Simulation summary

1. Rb2TiCl4Br2 in I4/mmm: GAM V/N 30.8 Å^3/atom
2. PtS in P42/m, -1.5% uniaxial strain along [110]: PBEsol V/N 16.7 Å^3/atom [measured: unstrained PtS (P42/mmc): volume = 18.36 Å³/atom (diffraction)]
3. MgZrN2 in R-3m: LDA V/N 11.2 Å^3/atom
4. Sr2Sb2O2S3 in C2/m, -1.2% biaxial strain in the (001) plane: MACE-MPA-0 (machine-learned potential) V/N 22.2 Å^3/atom
5. cubic Nb2CrMn in Fm-3m: HSE06 V/N 14.3 Å^3/atom
6. cubic CoPt3Si8 in Pm-3m: HISS V/N 14.6 Å^3/atom
7. hexagonal Zr3VC2N2 in P-6m2: rev-vdW-DF2 V/N 11.4 Å^3/atom
8. Heusler VNi2Ga: PBEsol V/N 11.7 Å^3/atom [measured: volume = 12.23 Å³/atom (diffraction)]
9. monoclinic MoSnS2Se2 in Pm: r²SCAN+rVV10 V/N 22.8 Å^3/atom
10. Ta2NbRu6Pt3 in C2/m, at 6 GPa: r²SCAN+rVV10+SOC V/N 14.3 Å^3/atom
11. trigonal SnCdTe2 in P3m1: vdW-DF3-opt2 V/N 36.6 Å^3/atom
12. monoclinic Sr5MgO6 in C2/m, +1% (100) biaxial strain: r²SCAN+D3(BJ)-ATM V/N 16.0 Å^3/atom